Simulation summary

Compound & Symmetry & System & experiment & Theory & Remark & Result \\
\hline
orthorhombic MgGeN2 & Pna21 & - & MgGeN2 (Pna21): band gap 4.28 eV (film, optical transmittance) & DFT (LDA) & - & calculated band gap 2.85 eV \\
InAl$_{2}$GaS$_{6}$ & R3, no. 146 & - & - & MACE-MPA-0 (machine-learned potential) & - & lowest optical phonon frequency at Γ (imaginary shown as negative) 87.66 cm⁻¹ \\
Gd$_{2}$YO$_{2}$ & I4/mmm, no. 139 & - & - & DFT-PBEsol & - & average DOS within approximately ±0.2 eV of the Fermi level 1.050 states/eV per atom; spin polarisation in the vicinity of the Fermi level -22.61 %; maximum local spin moment 6.785 μ_B \\
MgZn$_{3}$O$_{4}$ & Amm2, no. 38 & -1.2% uniaxial deformation along [010] & - & DFT-PBEsol & - & lowest optical phonon frequency at Γ (imaginary shown as negative) 82.90 cm⁻¹ \\
LiInO$_{2}$ & P4/mmm, no. 123 & starting from the P4mm structure & - & MACE-MPA-0 (machine-learned potential) & - & atomic volume 10.6 Å³ per atom \\
Pb$_{2}$SiO$_{4}$ & I4/mmm, no. 139 & - & - & DFT (LDA) & - & effective mass of electrons 0.32 m_0 \\
YLiOSe & P3m1, no. 156 & - & - & GW (G₀W₀@PBE) & - & calculated band gap 3.02 eV \\
L10 FePt & P4/mmm & - & - & PET-OMat-S (machine-learned potential) & - & G$_{Hill}$ 144.6 GPa; Hill-averaged Young's modulus 363.8 GPa; elastic constant C$_{11}$ 504.9 GPa; elastic constant C$_{12}$ 102.1 GPa; elastic constant C$_{13}$ 181.6 GPa; elastic constant C$_{33}$ 331.2 GPa \\
Bi$_{2}$TiFeO$_{6}$ & Amm2, no. 38 & (001) plane strained biaxially by -1.5% & - & DFT-PBE & - & cell length a 7.052 angstrom; unit-cell parameter b 6.234 angstrom; unit-cell edge length c 7.039 angstrom; mass density 6.629 g/cm^3; average nearest-neighbor distance 1.934 angstrom; shortest Ti–neighbor distance in the first coordination shell 1.808 angstrom \\
MgZn$_{5}$O$_{6}$ & P3m1, no. 156 & - & - & DFT-PBEsol & - & bulk elastic modulus 140 GPa \\
TiCl$_{2}$ & Fm$\bar{3}$m, no. 225 & - & - & DFT-PBE & - & total magnetic moment per atom 0.67 μB/atom \\
zinc-blende AlP & F-43m & on the lattice of GaP & unstrained AlP (zincblende, F-43m): static permittivity 9.8 & DFT (LDA) & - & ε$_{s}$ 10.3 \\
HfSn$_{3}$Se$_{8}$ & R$\bar{3}$m, no. 166 & - & - & DFT-PBE & - & atomic volume 27.9 Å³ per atom \\
CdHgZnS$_{3}$ & Imm2, no. 44 & shear strain of +4.5% between the [001] and [100] directions & - & DFT (LDA) & - & calculated band gap 0.54 eV \\
Cs$_{2}$LiLuCl$_{6}$ & R$\bar{3}$m, no. 166 & - & - & WC & - & hole effective mass m$_{h}$* harmonically averaged over directions 1.753 m_0 \\
Ge$_{2}$HfZrO$_{6}$ & P4/mmm, no. 123 & - & - & DFT-PBEsol & doubtful & hole effective mass m$_{h}$* harmonically averaged over directions 1.602 m_0 \\
VO & R$\bar{3}$m, no. 166 & +1% strain along the [0001] axis, no transverse cell relaxation & - & mBJ & - & total magnetic moment per atom 0.00 μB/atom \\
YSc$_{2}$InN$_{4}$ & I4/mmm, no. 139 & - & - & DFT (LDA) & - & elastic constant C$_{33}$ 363.2 GPa; elastic constant C$_{44}$ 130.8 GPa; ν$_{VRH}$ 0.238; longitudinal acoustic velocity (polycrystalline average) 7.905 km s⁻¹; transverse acoustic velocity v$_{T}$ in polycrystalline form 4.633 km s⁻¹; Debye temperature Θ$_{D}$ from the average sound velocity 665.9 K \\
ScAl$_{3}$N$_{4}$ & Pm$\bar{3}$m, no. 221 & 8 GPa & - & GW (G₀W₀@PBE) & - & calculated band gap 3.52 eV \\
LiH & Fm-3m & +1% biaxial strain in the (001) plane & unstrained LiH (Fm-3m): volume 8.16 Å³/atom (diffraction) & rev-vdW-DF2 & - & atomic volume 8.1 Å³ per atom \\
In$_{3}$GaBN$_{5}$ & R3m, no. 160 & - & - & SCAN & - & calculated band gap 0.35 eV \\
cubic PbHfO3 & Pm-3m & started as Pmmm & - & DFT-PBEsol & - & formation energy -2.60 eV/atom \\
Li$_{2}$MnCl$_{4}$ & Fmmm, no. 69 & (001) plane strained biaxially by +1.5% & - & DFT-PBE & - & first-shell Li bond distance (max.) 2.612 angstrom; perpendicular strain ε$_{⊥}$ along the (001) normal -1.380 % \\
Ti$_{2}$PbCN$_{2}$ & P3m1, no. 156 & - & - & MACE-MPA-0 (machine-learned potential) & - & lowest optical phonon frequency at Γ (imaginary shown as negative) 49.60 cm⁻¹ \\
GeSi$_{2}$O$_{6}$ & C2, no. 5 & -2.4% uniaxial deformation along [001] & - & DFT-PBE & - & elastic strain energy 2.330 meV per atom; uniaxial normal stress (compression negative) -2.071 GPa \\
MgScGaO$_{4}$ & R3m, no. 160 & (0001) plane strained biaxially by +3% & - & SevenNet-l3i5 (machine-learned potential) & - & elastic strain energy 15.28 meV per atom; average of the two in-plane principal stresses (tension taken as positive) 6.672 GPa \\
HfSeO & - & 2D slab & - & HSE06@PBE & doubtful & VBM depth below vacuum 3.90 eV \\
InGa$_{2}$Al$_{2}$N$_{5}$ & R3m, no. 160 & - & - & DFT-PBEsol & - & cell length a 3.208 angstrom; unit-cell edge length c 39.67 angstrom; mass density 5.330 g/cm^3; average nearest-neighbor distance 1.932 angstrom \\
HfZr$_{3}$C$_{4}$ & Pm$\bar{3}$m, no. 221 & (110) plane strained biaxially by -1.2% & - & PET-OMat-S (machine-learned potential) & - & elastic strain energy 5.664 meV per atom; average of the two in-plane principal stresses (tension taken as positive) -5.985 GPa \\
CsCl-type ZnEr & - & - & - & DFT (r2SCAN) & - & average DOS within approximately ±0.2 eV of the Fermi level 1.288 states/eV per atom; mean carrier speed at the Fermi energy 2.414 10⁵ m/s; spin polarisation in the vicinity of the Fermi level -46.40 %; maximum local spin moment 2.777 μ_B \\
Li$_{2}$BiPF$_{12}$ & P$\bar{1}$, no. 2 & - & - & PET-MAD-S 1.6 (machine-learned potential) & - & bulk elastic modulus 19 GPa \\
TiSO$_{5}$ & Pnma, no. 62 & +2% uniaxial deformation along [010] & unstrained TiSO5 (Pnma): volume 12.95 Å³/atom (298 K, diffraction) & CHGNet 0.3.0 (machine-learned potential) & - & atomic volume 14.2 Å³ per atom \\